First-principles data

* rhombohedral CoGaF6 (space group R-3): DFT (PBEsol) formation energy -2.12 eV per atom
* tetragonal SnAu (space group P4/mmm): DFT (PBEsol) formation energy -0.06 eV per atom [experiment: SnAu (P63/mmc): formation enthalpy = -30.5 kJ/mol (at 273 K, by metal solution calorimetry)]
* Hf2ZnAl (space group Pmmm): HSE06 hybrid DFT formation energy -0.25 eV per atom
* MoRhCo6 (space group P4/mmm): PET-OMat-S (machine-learned potential) formation energy 0.06 eV per atom
* trigonal SnCa2Te3 (space group P-3m1): r2SCAN meta-GGA formation energy -1.34 eV per atom
* AuCuIn2Bi4 (space group P3m1): DFT (PBEsol) formation energy 0.04 eV per atom
* tetragonal PbAuTeF (space group P4/nmm): BEEF-vdW formation energy -0.96 eV per atom
* monoclinic C28F14O6 (space group P2_1/c): rVV10 formation energy -0.75 eV per atom
* LaAlSe2 (space group Cm): PBEsol+D3(BJ) (remark: doubtful: it includes the strain energy of another functional's geometry) formation energy -1.39 eV per atom
* TiMo2Se2Te4 (space group P3m1): r²SCAN+rVV10 formation energy -0.59 eV per atom
* tetragonal SnAg2BeS4 (space group I-42m): DFT-LDA (remark: doubtful: it includes the strain energy of another functional's geometry) formation energy -0.47 eV per atom
* rhombohedral SnSr2I6 (space group R-3m): rev-vdW-DF2 formation energy -1.64 eV per atom